{"formula": "barium nickel tantalate", "sg": "P-3m1", "xc": "r2SCAN+D3", "remark": "in its own antiferromagnetic order", "net spin moment [μB/atom]": 0.00}
{"formula": "L21 Ru2MnGa", "xc": "OFR2", "remark": "in its own antiferromagnetic order", "net spin moment [μB/atom]": 0.00}
{"formula": "SrMn2As2", "sg": "P-3m1", "xc": "BLYP", "remark": "in its own antiferromagnetic order", "net spin moment [μB/atom]": 0.00}
{"formula": "CdCl2-type NiCl2", "sg": "R-3m", "xc": "LAK", "net spin moment [μB/atom]": 0.67}
{"formula": "rock-salt europium sulphide", "sg": "Fm-3m", "experiment": "saturation moment per atom 3.45 μB (extrapolated to 0 K)", "xc": "vdW-DF2", "net spin moment [μB/atom]": 3.50}
{"formula": "Ni2NbAl", "sg": "Fm-3m", "xc": "revPBE", "net spin moment [μB/atom]": 0.00}
{"formula": "Nb3Br8", "sg": "R-3m", "xc": "optB88-vdW", "net spin moment [μB/atom]": 0.00}
{"formula": "Ba2CuTeO6", "sg": "C2/m", "xc": "PBE+D3", "remark": "in its own antiferromagnetic order", "net spin moment [μB/atom]": 0.00}
{"formula": "ThRh3", "sg": "Pm-3m", "xc": "vdW-DF2", "net spin moment [μB/atom]": 0.00}
{"formula": "C14 HfMn2", "sg": "P63/mmc", "xc": "BLYP", "remark": "in its own antiferromagnetic order", "net spin moment [μB/atom]": 0.00}
{"formula": "Fe2P-type Pd2Ge", "xc": "HSE06 hybrid DFT", "net spin moment [μB/atom]": 0.00}
{"formula": "chromic sulphate", "sg": "R-3", "xc": "r2SCAN+D3", "remark": "D3 may have made this false; in its own antiferromagnetic order", "net spin moment [μB/atom]": 0.00}
{"formula": "Cr2GeC MAX phase", "sg": "P63/mmc", "xc": "revPBE+D3", "remark": "in its own antiferromagnetic order", "net spin moment [μB/atom]": 0.00}
{"formula": "Heusler Ni2TiGa", "sg": "Fm-3m", "xc": "r2SCAN-L", "net spin moment [μB/atom]": 0.00}
{"formula": "Co2MnGe", "sg": "Fm-3m", "experiment": "saturation moment per atom 1.246 μB (L21 Heusler, 5 K, SQUID magnetometry)", "xc": "r2SCAN+rVV10", "net spin moment [μB/atom]": 1.25}
{"formula": "NaYbS2", "sg": "R-3m", "experiment": "saturation moment per atom 0.4 μB (in a saturating field, in the basal plane, high-field magnetization)", "xc": "BEEF-vdW", "remark": "in its own antiferromagnetic order", "net spin moment [μB/atom]": 0.00}
{"formula": "orthopyroxene manganese metagermanate", "xc": "GGA-PBEsol", "remark": "in its own antiferromagnetic order", "net spin moment [μB/atom]": 0.00}
{"formula": "A15 Ti3Ir", "sg": "Pm-3n", "xc": "r2SCAN+rVV10", "net spin moment [μB/atom]": 0.09}
{"formula": "chalcopyrite copper iron disulfide", "xc": "B3LYP", "remark": "in its own antiferromagnetic order", "net spin moment [μB/atom]": 0.00}
{"formula": "half-Heusler MnNiSb", "sg": "F-43m", "experiment": "saturation moment per atom 1.283 μB", "xc": "revPBE+D3", "remark": "D3 may have made this false", "net spin moment [μB/atom]": 1.33}
{"formula": "marcasite FeTe2", "sg": "Pnnm", "xc": "revPBE", "net spin moment [μB/atom]": 0.00}
{"formula": "dysprosium ferrite", "sg": "Pnma", "xc": "GGA-PBEsol", "remark": "in its own antiferromagnetic order; 4f moments left out", "net spin moment [μB/atom]": 0.00}
{"formula": "C15 LaPt2", "sg": "Fd-3m", "xc": "rev-vdW-DF2", "net spin moment [μB/atom]": 0.00}
{"formula": "CdI2-type cobaltous bromide", "xc": "optB88-vdW", "remark": "in its own antiferromagnetic order", "net spin moment [μB/atom]": 0.00}